Calculated properties

beta-C$_{2}$NiO$_{4}$ by HSE06 (on a learned potential's structures, which DFT didn't relax again where its forces were small, with any size correction from that potential's own relaxations, and in HSE06's lattice) → HSE06 diffusion barrier for interstitial copper along the most favourable path 0.77 eV
F$_{44}$MoPa$_{4}$Sr$_{7}$ (P1, No. 1) by r2SCAN meta-GGA (remark: the magnetic order is undecided) → site magnetic moment (max.) 0.76 μB, μ$_{0M}$ 0.03 T, min(E$_{non}$-FM) − E$_{FM}$ -1 meV per magnetic atom
Sr3Sn2Se7 (P21/c), (100) surface by r2SCAN+rVV10 → surface energy σ 0.43 J/m2
ilmenite-type MnO$_{3}$Zn by r2SCAN+U+rVV10 → bulk modulus B$_{0}$ 199 GPa
FeCo2 (I4/mmm) by OFR2 → site magnetic moment (max.) 2.77 μB, μ$_{0M}$ 2.19 T, magnitude of the spin polarization at the Fermi level 56 %, min(E$_{non}$-FM) − E$_{FM}$ 161 meV per magnetic atom
AlKMo$_{2}$O$_{8}$ (P$\bar{3}$m1, No. 164) by HSE06 hybrid DFT → computed bandgap 5.42 eV
Cu$_{2}$HfP$_{2}$ (P$\bar{3}$m1, No. 164) by r2SCAN meta-GGA → rigidity modulus 70 GPa, Young's modulus (Y) 180 GPa
(132) CaZn$_{3}$ surface (Cmcm, No. 63) by r2SCAN meta-GGA → work function 3.47 eV
Al$_{5}$Cu$_{5}$Pb$_{2}$ (Cmmm, No. 65) by r2SCAN meta-GGA → rigidity modulus 31 GPa, Young's modulus (Y) 83 GPa
BeCd$_{4}$Te$_{5}$ (I$\bar{4}$, No. 82) by r2SCAN meta-GGA → minimum site-exchange energy of two unlike atoms 0.25 eV
ordered NaI$_{0.5}$Cl$_{0.5}$ (R$\bar{3}$m, No. 166) by r2SCAN meta-GGA → magnetization M 0.00 μ_B/atom
Mg3Zn12SnTe16 (I-4m2) by HSEsol → computed bandgap 0.70 eV
BaGe2O5 (Cmce) by DD-r2SCANH with spin-orbit coupling → minimum direct energy gap less the fundamental gap with the dielectric-dependent hybrid DD-r²SCANH 0.00 eV
Pt$_{2}$SmZn$_{3}$ (P6/mmm, No. 191) by r2SCAN meta-GGA → cell volume per atom 17.4 Å3/atom
(10$\bar{1}$6) GaNi$_{2}$Sc surface (P6$_{3}$/mmc, No. 194), no spin by r2SCAN meta-GGA → surface energy σ 1.69 J/m2
(301) Cu$_{8}$Si surface (I4/mmm, No. 139) by RPBE (remark: on (301), next to Cu) → RPBE activation energy for O$_{2}$* dissociation 0.15 eV, RPBE dissociative adsorption energy of O$_{2}$ (adjacent fragments) -2.84 eV
GdAsTe (Pnma) by r2SCAN+rVV10 → cell volume per atom 25.6 Å3/atom; vs experimental value: volume 25.32 Å³/atom (153 K, diffraction)
Bi$_{2}$Nb$_{3}$S$_{6}$ (P6$_{3}$/mcm, No. 193) by HSE06 with spin-orbit coupling → computed bandgap 0.00 eV
Bi$_{6}$Ca$_{5}$In$_{2}$ (Pbam, No. 55) by r2SCAN+rVV10 → rigidity modulus 22 GPa, Young's modulus (Y) 55 GPa
ClF$_{2}$Gd (Cmcm, No. 63) by r2SCAN meta-GGA → ΔE$_{f}$ -3.81 eV per atom
Cu10Sn3 (P63/m) by r2SCAN+rVV10 → rigidity modulus 52 GPa, Young's modulus (Y) 139 GPa
GeIr (Pnma, No. 62), interstitial boron atom ($\mathrm{B_{i}}$) by r2SCAN meta-GGA (remark: in a cell of 16 atoms) → binding energy of a single interstitial B atom -0.36 eV, effective volume of one added boron atom 8.8 Å3
SrSiP2 (C2/c) by r2SCAN meta-GGA → electronic contribution to the dielectric constant from r2SCAN 7.93
MgIn2N2 (R-3m) by evGW0 from r2SCAN → lowest direct quasiparticle bandgap at the evGW₀ level 1.09 eV